When Ag2BaSiSTe3 [Cm] is calculated with r²SCAN+rVV10, the direction-averaged hole mass mh (harmonic mean) is 0.398 mₑ.
When Cu5As [Cmmm] is calculated with HSE06 hybrid DFT, the calculated band gap is 0.00 eV.
We ran HSE06 hybrid DFT on Cd5ZnSe3Te3 [P3m1] and found that its calculated smallest direct gap is 1.113 eV and its direction-averaged hole mass mh (harmonic mean) is 0.300 mₑ.
We ran PET-MAD-S 1.6 (machine-learned potential) on In5PAs2Sb2 [Imm2] (+3.6% shear strain between [100] and [001]) and found that its strain energy is 3.941 meV per atom and its τ_shear is 1.158 GPa.
When RuWSiGe3 [Cm] is calculated with GGA-PBEsol, the formation energy is -0.11 eV/atom.
When ZnCd3Se3Te [Cm] (at 1.5 GPa) is calculated with Stillinger-Weber (force field), the volume per atom is 27.1 Å3/atom.
When Ca2BaF6 [Immm] is calculated with optB88-vdW, the volume per atom is 15.8 Å3/atom.
When Bi3Li12Sb [Pm-3m] is calculated with HSE06 hybrid DFT (remark: doubtful: it includes the strain energy of another functional's geometry), the enthalpy of mixing ΔH_mix from the Fm-3m end members Li3Sb and Li3Bi is 0.963 meV per atom.
We ran HSE06 hybrid DFT on AgCu5 [P4/mmm] (-0.75% uniaxial strain along [110]) and found that its average DOS within approximately ±0.2 eV of the Fermi level is 0.234 states/eV per atom.
We ran r2SCAN meta-GGA on TaIr [P4/mmm] and found that its volume per atom is 15.8 Å3/atom. In experiments on TaIr (Pmma), the volume is 15.47 Å³/atom (diffraction).
When V3TaTi4C4 [R3m] is calculated with SG4, the average DOS within approximately ±0.4 eV of the Fermi level is 0.812 states/eV per atom.
We ran GGA-PBEsol on Tl3H2F [I4/mmm] and found that its lowest Γ-point phonon frequency excluding acoustic modes (imaginary reported as negative) is -442.8 1/cm.
We ran HSE06+D3 on YFCl2 [P63/mmc] (on the lattice of YFBr2) and found that its calculated band gap is 6.11 eV.
When SnZr4Sc [Cmmm] is calculated with GGA-PBEsol, the volume per atom is 21.9 Å3/atom.
We ran GGA-PBEsol on Cs2BrIF2 [I4mm] and found that its ω_max(Γ) of the simulation cell is 272.5 1/cm.
We ran HSE06 hybrid DFT on GePb2Te3 [P-3m1] and found that its formation energy is -0.30 eV/atom.